compound & symmetry & case & observed & theory & remark & result \\
\hline
Li₅AgCl₆ & #164 & -4.5% axial strain along [11̄00] at fixed cross-section & - & HSE06@PBE & - & calculated energy gap 5.02 eV \\
calcite-type aluminium orthoborate & - & - & - & DFT (r2SCAN) & - & calculated energy gap 6.76 eV \\
BeCd₂HgS₄ & #6 & - & - & DFT-PBE & - & calculated minimum vertical band gap 1.002 eV \\
TiWO5 & Pmn21 & +2% uniaxial strain along [010] & - & DFT-PBE & - & V/N 13.7 Å3/atom \\
zinc monoxide (ZnO) & #136 & - & - & rigid-ion Morse (force field) & doubtful: it includes the strain energy of another functional's geometry & relative energy vs. the sphalerite-type polymorph 11.67 meV per atom \\
RuNbO₄ & #65 & +3.6% [100] uniaxial strain & - & MACE-MPA-0 (machine-learned potential) & - & V/N 11.9 Å3/atom \\
Co3Ni2Si10 & I4/mmm & - & - & PET-OMat-S (machine-learned potential) & - & compression modulus 155 GPa \\
Ga2Al3Sb5 & R3m & - & - & BLYP & - & ΔH_f -0.35 eV atom⁻¹ \\
Y₃AlO₆ & #8 & under biaxial strain of +2.4% in the (001) plane & - & DFT-PBE & doubtful & directionally averaged hole effective mass (harmonic mean) 3.346 m0 \\
Ti₂SiTe₆ & #12 & under biaxial strain of +2% in the (001) plane & - & PBE+D3(BJ) & doubtful & strain energy per atom 6.077 meV per atom \\
strontium disilicide (SrSi₂) & #213 & - & a = 6.536 Å (single crystal, 295 K, single-crystal X-ray diffraction), density = 3.35 g/cm³ (cubic) & DFT-PBE & - & length of lattice vector a 6.556 angstrom; ρ 3.389 g/cc; average nearest-neighbor distance 2.688 angstrom \\
YRe2SiC & Cmcm & - & - & DFT-PBEsol & - & maximum distance from Y to its first-shell neighbors 2.703 angstrom \\
MgCdSSe & #156 & under biaxial strain of -1.6% in the (101̄0) plane & - & DFT-PBE & - & strain energy per atom 3.024 meV per atom; half-trace of the in-plane stress tensor (compression negative) -1.151 GPa \\
L11 PtCu & #166 & - & - & DFT-PBEsol & - & ΔH_f -0.15 eV atom⁻¹ \\
RuCoNi & P3m1 & - & - & DFT-PBE & - & net spin moment 0.68 Bohr magnetons per atom \\
Sn3SSe2 & Immm & - & - & DFT (r2SCAN) & - & ΔH_f -0.40 eV atom⁻¹ \\
TiSi3O8 & Cmmm & - & - & rigid-ion Morse (force field) & - & V/N 8.9 Å3/atom \\
AgCuAu & #107 & external pressure of 16 GPa & - & DFT-PBE & - & average DOS within approximately ±0.2 eV of the Fermi level 0.265 states/eV per atom; average electron speed at the Fermi level 10.62 10⁵ m/s \\
ordered In₀.₅Ga₀.₅N & #160 & +1% [0001] uniaxial strain & - & PET-OMat-S (machine-learned potential) & - & strain energy per atom 1.095 meV per atom; applied uniaxial stress (σ > 0 for tension) 2.581 GPa \\
zincblende gallium mononitride & #216 & ε_biax = +2.4% in the (001) plane, all other strains zero & unstrained GaN (zincblende, F-43m): static permittivity = 9.4 (300 K) & PBE+D3(BJ)-ATM & doubtful & ε_s 11.6 \\
InSbTe3 & - & sheet & - & DFT-PBEsol & doubtful & CBM depth below vacuum 4.59 eV \\
zinc tetraphosphide (ZnP₄) & #92 & -1.2% [100] uniaxial strain & - & PBE0@PBE & - & calculated energy gap 1.93 eV \\
In2AlP2As & Imm2 & -1% uniaxial strain along [010] & - & HSE06@PBE & - & calculated minimum vertical band gap 1.809 eV \\
Nb₂ZrMoO₈ & #25 & - & - & DFT-PBEsol & - & V/N 10.2 Å3/atom \\
NiAs-type magnesium selenide & #194 & - & - & DFT (r2SCAN) & - & V/N 20.5 Å3/atom \\
ZrTa₂TiSi₄ & #47 & - & - & DFT-PBE & - & average DOS within approximately ±0.2 eV of the Fermi level 0.502 states/eV per atom \\
NbTi₃Si₄ & #6 & - & - & r2SCAN+rVV10 & - & average DOS within approximately ±0.2 eV of the Fermi level 0.456 states/eV per atom \\
magnesium dititanate (MgTi₂O₅) & #36 & - & MgTi2O5 (Cmcm): volume = 11.37 Å³/atom (diffraction) & BLYP & - & V/N 12.1 Å3/atom \\
BaFe₂P₂ & #139 & - & - & RPBE & - & average DOS within approximately ±0.2 eV of the Fermi level 0.536 states/eV per atom \\
rocksalt lithium chloride & - & ε_biax = +2% in the (110) plane, all other strains zero & - & DFT (r2SCAN) & - & strain energy per atom 3.230 meV per atom; half-trace of the in-plane stress tensor (compression negative) 1.591 GPa \\
NaScHf2O6 & I-42m & - & - & optB88-vdW & - & directionally averaged hole effective mass (harmonic mean) 1.279 m0 \\
TaPt₃ & #221 & - & - & MACE-MPA-0 (machine-learned potential) & - & isotropic aggregate V_P 4.079 km s⁻¹; aggregate shear-wave velocity V_S 1.841 km s⁻¹; Debye temperature from elastic wave velocities 246.0 K \\